Task: estimate the hybrid DFT (HSE06) result for cerium iron oxide (Ce<sub>2</sub>FeO<sub>5</sub>) (space group Pnma, no. 62).
Answer: calculated band gap 0.34 eV

In experiments on ZnAl2S4 (Fd-3m), the volume is 17.88 Å³/atom (diffraction).
Q: What does DFT (r2SCAN) give for alpha-zinc thioaluminate?
A: The volume is 17.9 Å³/atom.